We ran MACE-MPA-0 (machine-learned potential) on Ag2Se3Zr in Cmc21 and found that its volume is 27.8 Å³/atom.
When CaS2Sn in R-3m is calculated with DFT-r2SCAN, the volume is 24.3 Å³/atom.
When Al3As6In4N in R3m (+1.5% biaxial strain in the (0001) plane) is calculated with GAM, the volume is 26.3 Å³/atom.
We ran vdW-DF3-opt2 on BiNiO3 in R3c and found that its volume is 11.3 Å³/atom.
When KBaP in F-43m is calculated with SOGGA, the volume is 35.3 Å³/atom.
When Hf4MnRu in Pmmn is calculated with DFT-r2SCAN, the volume is 18.2 Å³/atom.
When Au3V in P63/mmc is calculated with DFT-r2SCAN (remark: not the ground state), the volume is 17.1 Å³/atom.
When GaHg2NaS4 in I-42m (+1.5% biaxial strain in the (001) plane) is calculated with DFT-HSE06, the volume is 24.7 Å³/atom.
We ran r²SCAN+rVV10 on S3Sn5Te2 in Immm and found that its volume is 27.1 Å³/atom.
In the lab, unstrained C8H10 (Pbca) shows a volume of 9.77 Å³/atom (150 K, diffraction). We ran PET-OMat-S+D3(BJ) (machine-learned potential) on C8H10 in Pbca (-3% biaxial strain in the (100) plane) and found that its volume is 9.2 Å³/atom.
We ran PET-OMat-S (machine-learned potential) on Co2Ni3Pt2 in R-3m (-1.2% uniaxial strain along [1-100]) and found that its volume is 12.5 Å³/atom.
In experiments on SrSi2 (I41/amd), the volume is 22.63 Å³/atom (diffraction). We ran DFT-HSE06 on beta-SrSi2 in I41/amd and found that its volume is 22.6 Å³/atom.
When Mo3TaW in Cm (-3.6% biaxial strain in the (001) plane) is calculated with EAM (force field), the volume is 15.5 Å³/atom.
We ran rVV10 on Cl4H2Si2 in P21/c (at 2 GPa) and found that its volume is 19.6 Å³/atom.
We ran DFT (LDA) on AlGaP2 in P3m1 (-1% biaxial strain in the (0001) plane) and found that its volume is 19.8 Å³/atom.
Measurements on C10H5F5Fe (P21/m) at ambient pressure find a volume of 10.81 Å³/atom (100 K, diffraction). When C10H5F5Fe in P21/m (at 1 GPa) is calculated with rVV10, the volume is 9.8 Å³/atom.
When Pb4S2SnTe3 in I4mm (-1.6% biaxial strain in the (001) plane) is calculated with PET-OMAD-S (machine-learned potential), the volume is 29.1 Å³/atom.
When Ca3Ga in P4/mmm is calculated with DFT-PBEsol, the volume is 31.7 Å³/atom.
When C2Cr3Mo2 in C2/m is calculated with SevenNet-l3i5 (machine-learned potential), the volume is 10.6 Å³/atom.
We ran DFT-r2SCAN on G-phase Al12Mn and found that its volume is 15.6 Å³/atom.
We ran OFR2 on Al2B2NP3 in P3m1 and found that its volume is 13.3 Å³/atom.
When Br2ClTl3 in P-3m1 is calculated with DFT (LDA), the volume is 32.4 Å³/atom.
When C5H13Cl3N2Mn in P21 is calculated with SevenNet-0+D3(BJ) (machine-learned potential), the volume is 10.5 Å³/atom.
When GeO3Zr in Pm-3m is calculated with DFT-HSE06, the volume is 13.7 Å³/atom.
As measured, B4Ta3 (Immm) has a volume of 10.30 Å³/atom (diffraction). When B4Ta3 in Immm is calculated with MS-PBEl, the volume is 10.3 Å³/atom.
We ran rVV10 on In2Al5GaTe4S4 in Cm (+1.2% biaxial strain in the (100) plane) and found that its volume is 28.3 Å³/atom.
We ran rev-vdW-DF2 on Ga4SSe3 in P63mc (at 1.5 GPa) and found that its volume is 23.1 Å³/atom.
We ran DFT-PBEsol on H2O5V2 in C2/m (+1.2% biaxial strain in the (001) plane) and found that its volume is 9.2 Å³/atom.
When CY3 in R-3m is calculated with PET-OMat-S (machine-learned potential), the volume is 25.5 Å³/atom.
We ran DFT-HSE06 on Sc4Ag2CuAl in R-3m and found that its volume is 19.4 Å³/atom.
When BAl3N2P2 in P3m1 is calculated with LAK, the volume is 14.5 Å³/atom.
We ran PET-OMAD-S (machine-learned potential) on Hf3Mn2Si4 in C2/m and found that its volume is 14.9 Å³/atom.